With PET-OMat-S (machine-learned potential), we obtain for a (0001) slab of Mn3Ir in P63/mmc, no. 194 (film 8.1 angstroms in thickness) a surface formation energy of 2.45 J/m². Calculations on a (0001) slab of Y2O3 (yttria) in R-3c, no. 167 (film 14.9 angstroms in thickness) with DFT-PBEsol yield an ionisation energy of 3.48 eV. With DFT-PBEsol, we obtain for a (010) slab of CoNiRu in Imm2, no. 44 (film 3.5 angstroms in thickness) an average nearest-neighbor distance of 2.380 Å, a film thickness (nucleus to nucleus) of 1.802 Å and a minimum nearest-neighbour distance of 2.377 Å. Calculations on neutral carbon in an interstitial position (C_i) in Cu3Au-type Pt3Cd (32-atom supercell, Pt-rich conditions) with DFT-r2SCAN yield an energy of formation of 0.92 eV. Calculations on AgCuAs2Te2 in Pmn21 with PET-OMat-S (machine-learned potential) (remark: without LO-TO splitting) yield a highest Γ-point phonon frequency of 218 cm⁻¹. Calculations on a neutral aluminum vacancy defect (VAl) (next to 1 P and 3 Sb) in ordered AlP0.5Sb0.5 in P3m1, no. 156 (vs. pure elements, 36 atoms/cell) with DFT-r2SCAN (remark: doubtful) yield an energy of formation of 2.21 eV. Calculations on a neutral As interstitial in In2NAs in P-4m2 (32-atom cell) with DFT-PBEsol yield a maximum host-atom displacement of 0.890 Å. Calculations on rock salt rubidium hydride with HSE06@PBE yield a theoretical largest E_g near the Fermi energy of 3.860 eV and a theoretical energy separation between the highest filled and lowest empty states of 3.860 eV. As measured, it has an optical gap of 4.91 eV (at an unstated temperature, by optical transmission).